Computed values

crystal  space group  system  theory  V/N [Å3/atom]  experiment
tetragonal B3N2P  I-4m2, no. 119  (100) biaxial strain, ε = -1%  MACE-MPA-0+D3(BJ) (machine-learned potential)  7.4  -
rhombohedral ordered Mg0.5Zn0.5O  R3m, no. 160  -  LDA  11.4  -
rock-salt NaBr  Fm-3m  +2% uniaxial strain along [001]  r2SCAN+D3(BJ)  25.9  unstrained NaBr (Fm-3m): volume = 26.65 Å³/atom (305 K, diffraction)
B2 TiRu  Pm-3m, no. 221  under an applied pressure of 9 GPa  r2SCAN  13.9  TiRu (Pm-3m) at ambient pressure: volume = 14.42 Å³/atom (diffraction)
tetragonal ordered ZnS0.5Te0.5  P-4m2, no. 115  -  PW91  25.1  -
zinc-blende Si0.5Ge0.5  -  (001) biaxial strain, ε = +0.5%  Tersoff (force field)  21.4  -
wurtzite ZnS  P63mc  -  PBEsol  19.2  volume = 19.81 Å³/atom (diffraction)
cubic ordered HgTe0.25S0.75  P-43m, no. 215  -  PBE  29.3  -
VWCN  R3m  -  r2SCAN  9.8  -
tetragonal CaBe2N2  I4/mcm, no. 140  -  PBEsol  10.3  volume = 10.64 Å³/atom (diffraction)
antifluorite Na2S  -  (001) biaxial strain, ε = -2%  r2SCAN+D4  22.0  unstrained Na2S (Fm-3m): volume = 23.39 Å³/atom (diffraction)
trigonal HfZr2C2N  P3m1, no. 156  -  r2SCAN  12.6  -
rock-salt YN  Fm-3m  -  PET-OMAD-S (machine-learned potential)  14.3  volume = 14.50 Å³/atom (diffraction)
face-centered cubic Ba  -  -  r2SCAN  66.8  Ba (Im-3m): volume = 62.50 Å³/atom (5 K, diffraction)
shandite-type Ni3Sn2S2  R-3m, no. 166  (0001) biaxial strain, ε = +0.75%  PET-OMat-S (machine-learned potential)  16.8  unstrained Ni3Sn2S2 (R-3m): volume = 16.25 Å³/atom (diffraction)
orthorhombic TaMo  Cmmm, no. 65  -  r2SCAN  16.7  -
tetragonal PbTiO3  -  -  PBEsol  12.7  volume = 12.63 Å³/atom (diffraction)
Al  Fm-3m  -  SCAN  16.1  volume = 16.41 Å³/atom (diffraction)
C54 NbSi2  Fddd  -  r2SCAN  14.7  NbSi2 (P6222): volume = 14.60 Å³/atom (diffraction)
orthorhombic ordered Si0.5Sn0.5  Imm2, no. 44  -  PET-OMAD-S (machine-learned potential)  28.3  -
rhombohedral Y2C  R-3m, no. 166  under an applied pressure of 4.5 GPa  PW91  21.5  Y2C (R-3m) at ambient pressure: volume = 22.71 Å³/atom (diffraction)
hexagonal CuAl  P-6m2, no. 187  -  optB88-vdW  14.0  CuAl (C2/m): volume = 14.03 Å³/atom (diffraction)
trigonal CaCd2As2  P-3m1, no. 164  -  optB88-vdW  24.9  volume = 23.99 Å³/atom (diffraction)
hexagonal Au2AgSn  P-6m2, no. 187  -  AM05  21.2  -